Calculated properties

r2SCAN+rVV10 run on La₃AgSiSe₇ (space group P6₃) finished: volume = 26 Å³ per atom; vs experimental value: volume 24.16 Å³/atom (diffraction)
DFT-HSE06 run on Al₁₅Ti₈NbO₄₀ (space group Pm) finished: volume = 10 Å³ per atom
DFT-r2SCAN run on LaNiRhGa₂ (space group P4/nmm) finished: volume = 18 Å³ per atom
DFT-r2SCAN run on Ni₅Ge₃ (space group C2/c) finished: volume = 12 Å³ per atom
DFT-r2SCAN run on VNiSi (space group Pnma) finished: volume = 12 Å³ per atom
DFT-r2SCAN run on K₂InCr₂HfSe₈ (space group C2/m) finished: volume = 28 Å³ per atom
DFT-r2SCAN run on Al₈Mo₁₁ReN₂₄ (space group Amm2) finished: volume = 10 Å³ per atom
DFT-r2SCAN run on diniobium trioxide (space group R-3) finished: volume = 14 Å³ per atom
r2SCAN+rVV10 run on MgBeTe₂ (space group I-42d) finished: volume = 27 Å³ per atom
DFT-r2SCAN run on Sc₃BiN (space group Cmcm) finished: volume = 20 Å³ per atom
DFT-r2SCAN run on Fe₁₃Ir₃ (space group P4/mmm) finished: volume = 12 Å³ per atom
DFT-r2SCAN run on Sn₅B₂O₁₃ (space group P2) finished: volume = 12 Å³ per atom
DFT-r2SCAN run on CsCa₂Nb₃O₁₀ (space group P2₁/c) finished: volume = 14 Å³ per atom
DFT-r2SCAN run on NaY₂ScAl₂Hf₂O₁₂ (space group I-42d) finished: volume = 12 Å³ per atom
r2SCAN+rVV10 run on RbTaV₂O₈ (space group P2/c) finished: volume = 13 Å³ per atom
r2SCANh run on Zn₃Be₈GeTe₁₂ (space group P1) finished: volume = 25 Å³ per atom
DFT-r2SCAN run on magnesium bismuthate (space group I4/m) finished: volume = 16 Å³ per atom
DFT-r2SCAN run on Fe₅Pt₄ (space group C2/m) finished: volume = 14 Å³ per atom
r2SCAN+U run on CuMg₁₁Ni₁₂O₂₄ (space group Cm) finished: volume = 9 Å³ per atom
DFT-r2SCAN run on InAlP2 (space group I-42d) finished: volume = 23 Å³ per atom
r2SCAN+U run on Mn2SiO4 (space group Pnma) finished: volume = 12 Å³ per atom; vs experimental value: volume 11.62 Å³/atom (diffraction)
r2SCAN+U run on ZnNi₃O₄ (space group Pm-3m) finished: volume = 9 Å³ per atom
DFT-r2SCAN run on Al₄SiAs₂Te (space group I-4) finished: volume = 25 Å³ per atom
DFT-r2SCAN run on HfTaCo5Ni (space group Immm) finished: volume = 12 Å³ per atom
DFT-r2SCAN run on BaSc₂Os (space group P4/nmm) finished: volume = 34 Å³ per atom
DFT-r2SCAN run on Fe2Pd5 (space group C2/c) finished: volume = 14 Å³ per atom
DFT-r2SCAN run on GeSbTe₂I (space group R-3m) finished: volume = 34 Å³ per atom
r2SCAN+rVV10 run on Cs₂AgI₃ (space group Pnma) finished: volume = 45 Å³ per atom; vs experimental value: volume 45.63 Å³/atom (diffraction)
DFT (LDA) run on L21 ScAu₂Al finished: volume = 17 Å³ per atom
DFT-r2SCAN run on Li₂ZnF₄ (space group P4₁22) finished: volume = 10 Å³ per atom
r2SCAN+rVV10 run on ZnTcO3F3 (space group R3) finished: volume = 12 Å³ per atom
r2SCAN+U run on CuTa₈Mo₇O₃₂ (space group Fmmm) finished: volume = 12 Å³ per atom